Simulation summary

Q: What does GGA-PBEsol give for Ta5VC4 (P-3m1)?
A: The volume is 12.6 Å³ per atom.

Task: estimate the mBJ result for rhombohedral Mg1 S3 Se1 Zn3 (#160).
Answer: calculated band gap 3.17 eV

Q: What does PBE+D3(BJ) give for tetragonal H1 I1 K1 Li1 (#99) (+3% biaxial strain in the (100) plane, other dimensions held)?
A: The calculated smallest direct gap is 3.749 eV.

Task: estimate the PBE0 result for SnGeHf2O8 (Cmm2) (at 8 GPa).
Answer: calculated smallest direct gap 5.089 eV

Q: What does GGA-PBEsol give for GaAlN2 (R-3m) (at 3 GPa)?
A: The volume is 8.7 Å³ per atom.

Q: What does rev-vdW-DF2 give for monoclinic Mo1 Se6 Te2 V3 (#6)?
A: The volume is 21.4 Å³ per atom.

Task: estimate the PET-MAD-S 1.6 (machine-learned potential) result for geikielite (MgTiO3) (R-3).
Answer: volume 10.2 Å³ per atom
In the lab, it shows a volume of 10.26 Å³/atom (diffraction).

Q: What does DFT-LDA give for rhombohedral As2 Cd1 K4 (#166)?
A: The mean electron mass is 0.23 electron masses.

Q: What does PBE+U give for orthorhombic Li2 Mn1 O6 Se1 (#34)?
A: The lattice constant a is 4.828 Å, the lattice constant b is 4.925 Å and the lattice constant c is 8.061 Å.

Q: What does PBE+U give for Mg2Gd3Tl2 (P63/mmc)?
A: The net moment is 0.00 μB per atom.

Task: estimate the r²SCAN result for double perovskite dicesium sodium yttrium hexachloride (at 1 GPa).
Answer: lattice constant a 10.58 Å, density 3.308 g/cm³, mean distance to the nearest neighbour 2.844 Å, shortest distance from Y to its first shell of neighbours 2.611 Å, longest distance from Y to its first shell of neighbours 2.611 Å and change in volume -3.908 %
Measurements on Cs2NaYCl6 (Fm-3m) at ambient pressure find a = 10.74 Å (diffraction).

Task: estimate the GGA-PBE result for monoclinic C1 N1 Nb1 Ta1 (#8) (at 4.5 GPa).
Answer: lattice constant a 7.708 Å, lattice constant b 2.990 Å, lattice constant c 5.177 Å, density 11.24 g/cm³, mean distance to the nearest neighbour 2.223 Å and shortest distance from Nb to its first shell of neighbours 2.225 Å

Q: What does TPSS give for LiRuN (P63mc) (+0.8% biaxial strain in the (0001) plane)?
A: The energy relative to the unstrained cell is 2.090 meV/atom and the mean in-plane stress, positive in tension is 3.316 GPa.

Task: estimate the TASK result for orthorhombic Ge1 Pb1 Si4 (#44).
Answer: calculated smallest direct gap 0.434 eV

Q: What does GFN1-xTB (tight binding) give for hexagonal Mo3 S8 W1 (#187) (+1% biaxial strain in the (0001) plane) (remark: doubtful: it relaxed to a cell whose proportions differ from the given one's by over 8%)?
A: The volume is 17.9 Å³ per atom.

Q: What does DFT-LDA give for VCuI2F (C2/m)?
A: The largest spin moment on one atom is 1.866 μB.

Task: estimate the HSE result for a nanosheet of Hf1 S6 Ti1.
Answer: calculated smallest direct gap 1.497 eV

Q: What does MACE-MPA-0 (machine-learned potential) give for Ba2TiTaO6 (P4/mmm)?
A: The volume is 13.7 Å³ per atom.

Q: What does HSE06@PBE give for monoclinic Al2 Ga1 In1 O6 (#8) (-3% uniaxial strain along [100], other dimensions held)?
A: The calculated smallest direct gap is 4.016 eV.

Task: estimate the GGA-PBEsol result for YAuOSe (R3m) (on the lattice of YAgOSe).
Answer: mean Fermi velocity 1.880 10⁵ m/s

Q: What does r²SCAN give for antiperovskite Cr3GaN (Pm-3m) (remark: without LO-TO splitting)?
A: The top optical phonon is 696 cm⁻¹.

Task: estimate the GGA-PBEsol result for tetragonal La1 Mn2 Na1 O6 (#123) (spins alternating (001) planes).
Answer: net moment 0.00 μB per atom

Q: What does GGA-PBE give for monoclinic discandium trisulfide (Sc2S3) (#12)?
A: The calculated smallest direct gap is 1.545 eV.
In the lab, Sc2S3 (Fddd) shows a band gap of 2.8 eV.

Q: What does r²SCAN give for tetragonal Ca2 O6 Ti1 V1 (#123)?
A: The calculated band gap is 0.00 eV.